At the PBEsol level, MgLa2SiS6 (space group R-3) shows a calculated band gap of 1.30 eV.
At the r2SCAN level, ScRhIn5 (space group P4/mmm) (+1% uniaxial strain along [100], other dimensions held) shows a calculated band gap of 0.00 eV.
According to HSEsol, CrRu2MgZn (space group #59) (under biaxial strain of +2.25% in the (100) plane, other dimensions fixed) has a calculated band gap of 0.00 eV.
At the PBE0 level, KYbSe2 (space group P63/mmc) (remark: 4f levels left out) shows a calculated band gap of 3.57 eV.
According to MS0, NbC (space group Immm) has a calculated band gap of 0.00 eV. Experiment gives NbC (Fm-3m) a band gap of 0 eV (a metal, no gap).
At the revPBE0 level, LiLa2TaO6 (space group P21/c) (at 6 GPa) (remark: doubtful: the step to a band edge, which was taken from another method's bands, may not hold here) shows a calculated band gap of 6.51 eV.
At the r2SCAN level, BaSr2Ca3 (space group #123) (under biaxial strain of +1% in the (100) plane) shows a calculated band gap of 0.00 eV.
According to HSE06, CdHgZn2Te4 (space group #6) (Pm configuration, 46% heteroatomic pairs) has a calculated band gap of 1.27 eV.
According to HSEsol, SrLi6F8 (space group #148) has a calculated band gap of 9.66 eV.
At the MN15-L level, SrPdMnGe2 (space group #119) shows a calculated band gap of 0.00 eV.
At the HSE06 level, Co2Ni3Pt5Cu6 (space group #1) (P1 configuration, 41% heteroatomic pairs) shows a calculated band gap of 0.00 eV.
According to HSE06, Sn2NiF6 (space group P-3) (spins alternating (0001) planes) has a calculated band gap of 4.77 eV.
According to GLLB-SC, Sr2HfSe4 (space group #11) has a calculated band gap of 3.95 eV.
At the HSE06 level, SnPbGe4Si10 (space group Amm2) shows a calculated band gap of 0.96 eV.
At the PBEsol level, Mg2SSe (space group #122) shows a calculated band gap of 2.83 eV.
At the HSE06 level, In2NbVO8 (space group #3) (using the In2TaNbO8 cell parameters) shows a calculated band gap of 3.34 eV.